Calculated properties

Co4Pd (Cmcm), uniaxially strained by +3% along [100]; PBE; lattice constant a: 13.52 Å; lattice constant b: 4.355 Å; lattice constant c: 4.083 Å; density: 9.450 g/cm³; mean distance to the nearest neighbour: 2.481 Å; shortest distance from Co to its first shell of neighbours: 2.455 Å
CaTiCd4Sb4 (P2/m); PBEsol; lattice constant a: 7.195 Å; lattice constant b: 4.720 Å; lattice constant c: 7.630 Å; density: 6.567 g/cm³; mean distance to the nearest neighbour: 2.893 Å; β of the conventional cell: 90.63 °
Zn6AlBi (R-3m); PBE; lattice constant a: 4.331 Å; lattice constant c: 27.55 Å; density: 6.994 g/cm³; mean distance to the nearest neighbour: 2.685 Å
HfSnS2Se2 (Pm), +1% uniaxial strain along [001]; PBE+D3(BJ); lattice constant a: 5.967 Å; lattice constant b: 3.660 Å; lattice constant c: 6.607 Å; density: 5.977 g/cm³; mean distance to the nearest neighbour: 2.580 Å; shortest distance from Hf to its first shell of neighbours: 2.493 Å
Co2SbAsS2 (P21), -0.8% biaxial strain in the (001) plane; PBE; lattice constant a: 5.670 Å; lattice constant b: 5.674 Å; lattice constant c: 5.743 Å; density: 6.806 g/cm³; mean distance to the nearest neighbour: 2.324 Å; shortest distance from As to its first shell of neighbours: 2.380 Å
La2YMn2O7 (Cmcm); PBE+U; lattice constant a: 21.57 Å; lattice constant b: 5.553 Å; lattice constant c: 5.520 Å
L10 PtZn, biaxial ε_∥ = +1%, (001) plane; PBE; lattice constant a: 2.906 Å; lattice constant c: 3.478 Å; density: 14.73 g/cm³; mean distance to the nearest neighbour: 2.692 Å; shortest distance from Pt to its first shell of neighbours: 2.692 Å; longest distance from Pt to its first shell of neighbours: 2.906 Å; vs expt.: unstrained PtZn (P4/mmm): a = 2.864, c = 3.51 Å (diffraction)
ordered ZnSe0.5Te0.5 (P3m1), biaxial ε_∥ = -0.75%, (11-20) plane; PBE; lattice constant a: 4.194 Å; lattice constant c: 6.863 Å; density: 5.321 g/cm³; mean distance to the nearest neighbour: 2.525 Å; shortest distance from Te to its first shell of neighbours: 2.617 Å; longest distance from Te to its first shell of neighbours: 2.664 Å
ordered Ge0.875Sn0.125 (P3m1), biaxial ε_∥ = -1.5%, (0001) plane; PBE; lattice constant a: 4.092 Å; lattice constant c: 13.68 Å; density: 5.248 g/cm³; mean distance to the nearest neighbour: 2.503 Å; shortest distance from Sn to its first shell of neighbours: 2.588 Å; longest distance from Sn to its first shell of neighbours: 2.686 Å
GaAlO3 (Pmn2_1), biaxial ε_∥ = -1%, (001) plane; PBEsol; lattice constant a: 3.030 Å; lattice constant b: 4.642 Å; lattice constant c: 9.867 Å; density: 3.463 g/cm³; mean distance to the nearest neighbour: 1.741 Å; shortest distance from Al to its first shell of neighbours: 1.682 Å
ordered GaSe0.75S0.25 (P3m1), biaxial ε_∥ = -3.6%, (0001) plane; PBE+D3(BJ); lattice constant a: 3.595 Å; lattice constant c: 16.05 Å; density: 5.064 g/cm³; mean distance to the nearest neighbour: 2.407 Å; shortest distance from Ga to its first shell of neighbours: 2.344 Å; longest distance from Ga to its first shell of neighbours: 2.440 Å
ordered Sn0.125Si0.375Ge0.5 (P-4m2); PBEsol; lattice constant a: 4.017 Å; lattice constant c: 11.42 Å; density: 4.447 g/cm³; mean distance to the nearest neighbour: 2.443 Å